First-principles data

W5Si3-type Cr5Si3 / revPBE / atomic volume: 11.9 Å3/atom [observed: volume = 12.18 Å³/atom (diffraction)]
gold iodide (AuI) in P42/ncm, no. 138 / PBE0 / atomic volume: 41.1 Å3/atom [observed: volume = 32.48 Å³/atom (diffraction)]
Os in P63/mmc / r2SCAN+rVV10 / atomic volume: 13.9 Å3/atom [observed: volume = 13.99 Å³/atom (diffraction)]
hexagonal FeGe / DFT (PBE) / atomic volume: 14.4 Å3/atom [observed: FeGe (P213): volume = 12.89 Å³/atom (diffraction)]
PtHg2 in P4/mmm / revPBE+D3 / atomic volume: 21.9 Å3/atom [observed: volume = 21.33 Å³/atom (diffraction)]
eulytine-type Bi4Ge3O12 / HSE06 hybrid DFT / atomic volume: 15.7 Å3/atom [observed: volume = 15.22 Å³/atom (diffraction)]
yttrium chloride (YCl3) in C2/m, no. 12 / HSEsol / atomic volume: 32.8 Å3/atom [observed: volume = 31.05 Å³/atom (diffraction)]
strontium tin selenide (SrSn2Se4) in Fdd2, no. 43 / LAK (remark: it relaxed far from the starting structure) / atomic volume: 33.0 Å3/atom [observed: volume = 28.99 Å³/atom (293 K, diffraction)]
PbCl2-type ThS2 in Pnma / vdW-DF3-opt2 / atomic volume: 22.1 Å3/atom [observed: volume = 22.25 Å³/atom (diffraction)]
potassium iron oxide (KFeO2) in Pbca, no. 61 / DFT-LDA / atomic volume: 14.2 Å3/atom [observed: volume = 15.55 Å³/atom (diffraction)]
MoSi2-type CuHf2 / PBE0 / atomic volume: 19.0 Å3/atom [observed: volume = 18.64 Å³/atom (diffraction)]
LiZnN in F-43m / r2SCAN+D3 / atomic volume: 9.4 Å3/atom [observed: volume = 9.67 Å³/atom (diffraction)]
Ti4O7 in P-1 / r2SCAN+U / atomic volume: 10.7 Å3/atom [observed: volume = 10.60 Å³/atom (diffraction)]
silver vanadium oxide (Ag4V2O7) in Pbca, no. 61 / r2SCAN meta-GGA / atomic volume: 13.7 Å3/atom
manganese vanadium oxide (MnV2O4) in Fd-3m, no. 227 / DFT (PBE) / atomic volume: 10.9 Å3/atom [observed: volume = 11.04 Å³/atom (diffraction)]
EuLi2GeS4 in I-42m, no. 121 / DFT (PBEsol) / atomic volume: 19.7 Å3/atom
K4GeP4S12 in C2/c, no. 15 / r2SCAN-L / atomic volume: 26.3 Å3/atom [observed: volume = 25.91 Å³/atom (293 K, diffraction)]
Li4GeS4 in Pnma, no. 62 / r2SCAN meta-GGA / atomic volume: 18.7 Å3/atom [observed: volume = 18.59 Å³/atom (diffraction)]
orthorhombic perovskite HfSrO3 in Pnma, no. 62 / vdW-DF2 / atomic volume: 14.5 Å3/atom
chalcopyrite InAgTe2 / r2SCAN+D3 / atomic volume: 33.5 Å3/atom [observed: volume = 33.02 Å³/atom (diffraction)]
antifluorite Rb2S in Fm-3m / r2SCANh / atomic volume: 39.0 Å3/atom [observed: volume = 37.31 Å³/atom (diffraction)]
cubic vacancy-ordered double perovskite Rb2TeI6 / revTPSS / atomic volume: 45.5 Å3/atom
L12 Pt3Er / PET-OMat (a learned potential that was trained on PBE), at its own relaxed structure and not DFT's / atomic volume: 17.2 Å3/atom [observed: volume = 16.63 Å³/atom (diffraction)]
BSb in F-43m / optB88-vdW / atomic volume: 18.4 Å3/atom
K3B6O10Cl in R3m / rev-vdW-DF2 / atomic volume: 13.0 Å3/atom [observed: volume = 12.99 Å³/atom (296 K, diffraction)]
HfAu in P4/nmm / PET-OMATPES (a learned potential that was trained on r2SCAN), at its own relaxed structure and not DFT's / atomic volume: 19.2 Å3/atom
Rh2FeSn in I4/mmm / LAK / atomic volume: 15.8 Å3/atom
Cu2ZnSiS4 in Pmn21 / MS2 / atomic volume: 17.9 Å3/atom [observed: volume = 18.26 Å³/atom (296 K, diffraction)]
BaV2O6·H2O in P212121 / DFT (PBEsol) / atomic volume: 13.5 Å3/atom
TiBr2 in P-3m1 / vdW-DF3-opt2 / atomic volume: 23.9 Å3/atom
baddeleyite-type HfO2 / r2SCAN+D3 / atomic volume: 11.4 Å3/atom [observed: volume = 11.53 Å³/atom (diffraction)]
Cs2W3O12Te in P63, no. 173 / LAK / atomic volume: 16.5 Å3/atom [observed: volume = 16.03 Å³/atom (296 K, diffraction)]